[r2SCAN] lutetium oxyselenide [P63/mmc]: calculated largest spacing between adjacent energy levels near the Fermi level = 2.462 eV, calculated occupied-unoccupied gap = 2.462 eV
[HISS] FeLiO3 [P1], neutral O vacancy defect (Vac_O) (site 6 of 6), 30-atom cell (remark: not the ground state; doubtful): calculated largest spacing between adjacent energy levels near the Fermi level = 2.209 eV
[LDA] Zn2CdSe3 [Cc], P-on-Se substitution (P_Se) (site 3 of 3), 1 in 18: calculated largest spacing between adjacent energy levels near the Fermi level = 0.706 eV, calculated occupied-unoccupied gap = 0.000 eV
[HSE06] copper(III) fluoride [P6322], Cd-on-Cu substitution (Cd_Cu), 1 in 6: calculated largest spacing between adjacent energy levels near the Fermi level = 1.937 eV, calculated occupied-unoccupied gap = 0.000 eV, net μ_spin per cell = 1 Bohr magnetons, maximum atom-resolved spin moment = 1.284 Bohr magnetons
[r2SCAN+rVV10] Tl5Te2Br [I4/mcm], neutral Tl vacancy (6-fold site), 32-atom cell: calculated largest spacing between adjacent energy levels near the Fermi level = 0.440 eV, calculated occupied-unoccupied gap = 0.000 eV
[HSE06] BaGa2SiSe6 [P1], neutral Si-on-Se antisite (site 4 of 6), 30-atom cell: calculated largest spacing between adjacent energy levels near the Fermi level = 1.509 eV, calculated occupied-unoccupied gap = 1.509 eV; vs measured: undoped BaGa2SiSe6 (trigonal, R3): band gap = 2.88 eV
[HSE12] Zn3HgCd4Se8 [P3m1]: calculated largest spacing between adjacent energy levels near the Fermi level = 1.398 eV, calculated occupied-unoccupied gap = 1.398 eV
[HSE06] Rb2CuAuCl6 [I4/mmm], neutral Au vacancy, 40-atom cell: calculated largest spacing between adjacent energy levels near the Fermi level = 0.279 eV, net μ_spin per cell = 1 Bohr magnetons, maximum atom-resolved spin moment = 0.593 Bohr magnetons
[revPBE0] Tl2Cr2PbO8 [R-3m], Sn substituting for Cr, 1 in 4: calculated largest spacing between adjacent energy levels near the Fermi level = 3.074 eV, calculated occupied-unoccupied gap = 3.074 eV
[PBEsol] NiMg6O8 [Fm-3m], neutral O vacancy defect (Vac_O) (6-fold site), 60-atom cell: calculated largest spacing between adjacent energy levels near the Fermi level = 1.141 eV, calculated occupied-unoccupied gap = 0.000 eV
[AM05] CuRhF6 [R-3]: calculated largest spacing between adjacent energy levels near the Fermi level = 1.431 eV, calculated occupied-unoccupied gap = 0.000 eV
[r2SCAN+rVV10] ordered In0.375Ga0.625N [Cm], neutral H at an interstitial site (H_i), 32-atom cell: calculated largest spacing between adjacent energy levels near the Fermi level = 1.012 eV, calculated occupied-unoccupied gap = 0.000 eV
[r2SCAN] Cd2Zn3Se5 [R3m], neutral Se vacancy (site 2 of 5), 40-atom cell: calculated largest spacing between adjacent energy levels near the Fermi level = 1.431 eV, calculated occupied-unoccupied gap = 1.431 eV
[HSE06] ZnGeO3 [Pnma], Pd substituting for Zn, 1 in 8: calculated largest spacing between adjacent energy levels near the Fermi level = 2.690 eV, calculated occupied-unoccupied gap = 2.690 eV, net μ_spin per cell = 2 Bohr magnetons, maximum atom-resolved spin moment = 1.369 Bohr magnetons
[PBEsol] Ag2CO3 [P21/m], Be substituting for C, 1 in 6: calculated largest spacing between adjacent energy levels near the Fermi level = 0.473 eV, calculated occupied-unoccupied gap = 0.000 eV; vs measured: undoped Ag2CO3 (monoclinic, P21/m): band gap = 2.36 eV (powder, UV-vis diffuse reflectance)
[B3LYP] černýite (copper cadmium tin sulfide) (remark: doubtful): calculated largest spacing between adjacent energy levels near the Fermi level = 1.271 eV; vs measured: band gap = 1.4 eV (tetragonal)
[LDA] Zn2Cd3SSe4 [Cm], neutral Zn self-interstitial (Zn_i), 30-atom cell: calculated largest spacing between adjacent energy levels near the Fermi level = 0.224 eV, calculated occupied-unoccupied gap = 0.224 eV
[HSE06] HfY2MgO6 [R3]: calculated largest spacing between adjacent energy levels near the Fermi level = 6.370 eV, calculated occupied-unoccupied gap = 6.370 eV
[HSE06] In3GaTeS3 [Pm], neutral In-on-Ga antisite, 32-atom cell: calculated largest spacing between adjacent energy levels near the Fermi level = 1.799 eV, calculated occupied-unoccupied gap = 1.799 eV
[B1WC] GeSb2Te4 [R3m], Y substituting for Sb (site 1 of 2), 1 in 8: calculated largest spacing between adjacent energy levels near the Fermi level = 0.685 eV, calculated occupied-unoccupied gap = 0.685 eV
[HSE06] Ga3Al3P4Sb2 [Cm], In substituting for Al (site 1 of 3), 1 in 9: calculated largest spacing between adjacent energy levels near the Fermi level = 1.506 eV, calculated occupied-unoccupied gap = 1.506 eV
[PBEsol] Rb2Se5 [C2/m]: calculated largest spacing between adjacent energy levels near the Fermi level = 0.693 eV, calculated occupied-unoccupied gap = 0.693 eV
[B3PW91] layered lithium niobite, B-on-O substitution (B_O), 1 in 16: calculated largest spacing between adjacent energy levels near the Fermi level = 0.283 eV, calculated occupied-unoccupied gap = 0.283 eV, net μ_spin per cell = 1 Bohr magnetons, maximum atom-resolved spin moment = 0.272 Bohr magnetons
[LDA] Al2AgLiSe4 [I-4], Sn-on-Al substitution (Sn_Al) (site 2 of 2), 1 in 8: calculated largest spacing between adjacent energy levels near the Fermi level = 1.052 eV, calculated occupied-unoccupied gap = 0.000 eV